DFT results

compound & space group & system & functional & result & experimental value \\
\hline
RbPbI2Br & Pmmm & - & r2SCAN & lattice constant a 4.569 Å; lattice constant b 5.826 Å; lattice constant c 8.472 Å; density 4.613 g/cm³; mean distance to the nearest neighbour 3.302 Å; shortest distance from Pb to its first shell of neighbours 2.913 Å & - \\
Ru2RhPt & P3m1 & - & PBEsol & lattice constant a 2.706 Å; lattice constant c 17.49 Å; density 14.98 g/cm³; mean distance to the nearest neighbour 2.646 Å & - \\
ZrHf$_4$CN$_4$ & R3m, rhombohedral & ε_[1$\bar{1}$00] = -1.2%, uniaxial & PBE & lattice constant a 3.209 Å; lattice constant c 39.68 Å; density 12.20 g/cm³; mean distance to the nearest neighbour 2.255 Å; shortest distance from Zr to its first shell of neighbours 2.293 Å; longest distance from Zr to its first shell of neighbours 2.358 Å & - \\
ordered Mg$_{0.5}$Zn$_{0.5}$O & Pm, monoclinic & - & PBE & lattice constant a 5.567 Å; lattice constant b 3.298 Å; lattice constant c 11.18 Å; density 3.939 g/cm³; mean distance to the nearest neighbour 1.970 Å; β of the conventional cell 90.02 ° & - \\
ordered In$_{0.75}$Ga$_{0.25}$P & Amm2, orthorhombic & - & PBEsol & lattice constant a 4.078 Å; lattice constant b 8.161 Å; lattice constant c 11.55 Å; density 4.650 g/cm³; mean distance to the nearest neighbour 2.453 Å; shortest distance from Ga to its first shell of neighbours 2.389 Å & - \\
SnRuSr$_2$O$_6$ & I4/m, tetragonal & 5 GPa & PBEsol & lattice constant a 5.519 Å; lattice constant c 8.051 Å; density 6.649 g/cm³; mean distance to the nearest neighbour 2.087 Å; shortest distance from O to its first shell of neighbours 1.973 Å; longest distance from O to its first shell of neighbours 2.052 Å & - \\
ordered Hf$_{0.25}$Zr$_{0.25}$Ti$_{0.5}$Si$_{0.5}$Ge$_{0.5}$ & Pm, monoclinic & -2% biaxial strain parallel to (100) & r2SCAN & lattice constant a 6.937 Å; lattice constant b 3.683 Å; lattice constant c 10.18 Å; density 7.240 g/cm³; mean distance to the nearest neighbour 2.542 Å; shortest distance from Ti to its first shell of neighbours 2.555 Å & - \\
ordered CdSe$_{0.25}$Te$_{0.75}$ & R3m, rhombohedral & - & PBEsol & lattice constant a 4.524 Å; lattice constant c 44.25 Å; density 5.790 g/cm³; mean distance to the nearest neighbour 2.744 Å & - \\
WTa$_3$C$_2$N$_2$ & Cm, monoclinic & -1.2% biaxial strain parallel to (100) & PBE & lattice constant a 12.62 Å; lattice constant b 2.935 Å; lattice constant c 5.087 Å; density 14.98 g/cm³; mean distance to the nearest neighbour 2.207 Å; shortest distance from C to its first shell of neighbours 2.190 Å & - \\
Nb$_3$Al$_3$N$_8$ & P$\bar{6}$, hexagonal & 15 GPa & LDA & lattice constant a 7.928 Å; lattice constant c 3.190 Å; density 4.512 g/cm³; mean distance to the nearest neighbour 1.828 Å; mean distance from the Nb site to its 4 nearest neighbours 1.894 Å & - \\
GeSi2C2 & Imm2 & - & rev-vdW-DF2 & lattice constant a 2.938 Å; lattice constant b 2.939 Å; lattice constant c 31.39 Å; density 3.746 g/cm³; mean distance to the nearest neighbour 1.929 Å & - \\
Al$_2$CuRu & Cmme, orthorhombic & ε_[100] = +1.2%, uniaxial & r2SCAN & lattice constant a 5.130 Å; lattice constant b 8.113 Å; lattice constant c 5.102 Å; density 6.837 g/cm³; mean distance to the nearest neighbour 2.545 Å; shortest distance from Cu to its first shell of neighbours 2.551 Å & - \\
Na2CO3 & C2/m & -1.5% biaxial strain in the (001) plane & PBE & lattice constant a 8.824 Å; lattice constant b 5.260 Å; lattice constant c 6.238 Å; density 2.486 g/cm³; mean distance to the nearest neighbour 1.681 Å; shortest distance from O to its first shell of neighbours 1.300 Å & Na2CO3 (C2/m): a = 8.92, b = 5.245, c = 6.05 Å (single crystal, 295 K, single-crystal X-ray diffraction, on the paper's own axes); unstrained Na2CO3 (C2/m): density = 2.532 g/cm³ (293 K) \\
Zn2STe & P3m1 & at 1.5 GPa & PBE & lattice constant a 4.073 Å; lattice constant c 6.702 Å; density 5.009 g/cm³; mean distance to the nearest neighbour 2.423 Å; shortest distance from S to its first shell of neighbours 2.334 Å; longest distance from S to its first shell of neighbours 2.441 Å & - \\
Pd$_9$Mn$_2$Sm & R$\bar{3}$m, rhombohedral & - & PBE & lattice constant a 5.263 Å; lattice constant c 26.23 Å & - \\
ordered In$_{0.2}$Al$_{0.8}$Sb & R3m, rhombohedral & - & r2SCAN & lattice constant a 4.426 Å; lattice constant c 54.14 Å; density 4.510 g/cm³; mean distance to the nearest neighbour 2.686 Å; shortest distance from In to its first shell of neighbours 2.771 Å; longest distance from In to its first shell of neighbours 2.826 Å & - \\